Q: What does DFT-r2SCAN give for rhombohedral LaYB2O6 in R-3, #148?
A: The mean atomic volume is 12.9 Å³/atom.

Task: estimate the DFT-r2SCAN result for trigonal Hf2Li3NaN4 in P3m1, #156.
Answer: mean atomic volume 11.1 Å³/atom

Q: What does r2SCANh give for Ca2Al2Ge2Te in P3m1?
A: The mean atomic volume is 24.6 Å³/atom.

Q: What does r2SCAN+rVV10 give for cadmoindite (cadmium thioindate)?
A: The mean atomic volume is 22.9 Å³/atom.
As measured, it has a volume of 22.48 Å³/atom (diffraction).

Q: What does DFT-r2SCAN give for rhombohedral Re2TiC2 in R-3m, #166?
A: The mean atomic volume is 11.1 Å³/atom.

Task: estimate the DFT-r2SCAN result for orthorhombic Ag2Pt3 in Cmcm, #63.
Answer: mean atomic volume 15.9 Å³/atom

Task: estimate the DFT-r2SCAN result for tetragonal Ti4GaSi3Se4 in P-42m, #111.
Answer: mean atomic volume 16.5 Å³/atom

Task: estimate the DFT-r2SCAN result for orthorhombic Pt3NiW2 in Pmmm, #47.
Answer: mean atomic volume 14.5 Å³/atom